At the DFT-HSE06 level, BeNH [P6/m] shows a calculated Eg (direct) of 3.91 eV.
According to DFT-PBEsol, tetragonal Ca2Mg2Cd [I4/mmm, #139] (wavelength: 532, thickness: 10) has a lowest principal plasma energy of 5.36 eV, a R at 532 nm of 77 %, a −Re(ε)/Im(ε) at a wavelength of 532 nm of 1.88, a color coordinate L* of 91, a red–green coordinate a* of 0.00 and a b* color value (+ yellow, − blue) of 7.
According to DFT-HSE06, rhombohedral Na2TaNbO6 [R3, #146] has a calculated band gap of 5.90 eV.
According to DFT-PBEsol, tetragonal MgCuGe [P4/nmm, #129] (wavelength: 300, thickness: 10) has a lowest principal plasma energy of 4.99 eV, a middle principal plasma frequency normalised by the highest of 1, a photon-energy span of the optically clear window above the lowest-lying plasmon mode of 0.00 eV, a R at 300 nm of 63 %, a −Re(ε)/Im(ε) at a wavelength of 300 nm of 0.76 and a color coordinate L* of 67.
According to DFT-r2SCAN, CsYO2 [R-3m] has an atomic volume of 18.5 Å³ per atom.
At the r2SCAN+D4 level, monoclinic Ta2O3BrCl3 [Cm, #8] shows a min. optical phonon freq. of 49 cm^-1, a highest zone-centre vibrational frequency including the LO shift of 950 cm^-1, a combined spectral width of the hyperbolic regions of 677 cm^-1 and a lowest IR-active phonon frequency of 49 cm^-1.
According to r2SCAN+rVV10, for the best-conducting or the mean polarisation, Nb3V4Pd [Im-3m] has a lowest plasmon resonance energy (max-conductivity or avg. polarization) of 10.78 eV.
At the DFT-r2SCAN level, monoclinic CaBiI [P2_1/m, #11] shows a −Re(ε)/Im(ε) at a wavelength of 633 nm of 0.54, a R at 633 nm of 60 % and a daylight transmittance at a film thickness of 10 nm of 74 %.
According to GW (G0W0 from r2SCAN), trigonal Cs2YAcO4 [P3m1, #156] (start: r²SCAN) has a calculated band gap of 4.51 eV.
According to r2SCAN+rVV10, CuScS2 [P3m1] has a calculated Eg (direct) of 1.74 eV. In the lab, CuScS2 (P3m1) shows a smallest direct gap of 2.3 eV (optical absorption).
At the DFT-r2SCAN level, Li2Mg2HfSe5 [C2/m] shows a magnetic moment per atom of 0.00 μB/atom.
According to r2SCAN with independent particles and HSE06's gap, at 589 nm, InSn2SbO8 [C2/m] (gap: HSE06, wavelength: 589, thickness: 500) has a sub-direct-gap refractive index n(589 nm) of 1.99 and a refractive-index anisotropy Δn at 589 nm (when below the direct energy gap) of 0.071.